Simulation summary

Within r²SCAN, SrMg₃PbN₄ (P1, triclinic) (P1 ordering, 46% unlike pairs) is found to have a cell volume per atom of 14.7 Å3/atom.
C₈H₁₀ClN₃O (P1̄, triclinic) (under an applied pressure of 1 GPa) was studied in r2SCAN+D3(BJ), where its cell volume per atom equals 9.3 Å3/atom. When C8H10ClN3O (P-1) at ambient pressure is measured, the volume is 10.06 Å³/atom (150 K, diffraction).
Al₃N₂As (I4̄m2, tetragonal) was studied in PET-OMAD-S (machine-learned potential), where its cell volume per atom equals 13.7 Å3/atom.
Within GFN1-xTB (tight binding), SnPt₃S₄Se₄ (P3m1, trigonal) (under an applied pressure of 1 GPa) is found to have a cell volume per atom of 17.2 Å3/atom.
Within SevenNet-0 (machine-learned potential), Cd₂Hg₂Se₃S (Pm, monoclinic) is found to have a cell volume per atom of 29.5 Å3/atom.
RuIrCo6 (Pmm2) was studied in MACE-MPA-0 (machine-learned potential), where its cell volume per atom equals 12.0 Å3/atom.
CsNaBi₂Ti₄O₁₂ (Amm2, orthorhombic) (-1% biaxial strain parallel to (001)) was studied in MACE-MPA-0 (machine-learned potential), where its cell volume per atom equals 14.6 Å3/atom.
Within r²SCAN, RuPt (Pmma, orthorhombic) is found to have a cell volume per atom of 14.5 Å3/atom.
Within PET-MAD-S 1.6 (machine-learned potential), Ba₂PtNiS₆ (Fm3̄m, cubic) (under an applied pressure of 2 GPa) is found to have a cell volume per atom of 20.8 Å3/atom.
MoB3 (R-3m) was studied in SevenNet-l3i5 (machine-learned potential), where its cell volume per atom equals 8.5 Å3/atom.
Within GGA-PBEsol, Sc2O3 (R-3) is found to have a cell volume per atom of 12.2 Å3/atom. When Sc2O3 (Ia-3) is measured, the volume is 11.96 Å³/atom (diffraction).
Within GGA-PBEsol, Al₃In₃P₂Bi₃Sb (Pmm2, orthorhombic) is found to have a cell volume per atom of 29.8 Å3/atom.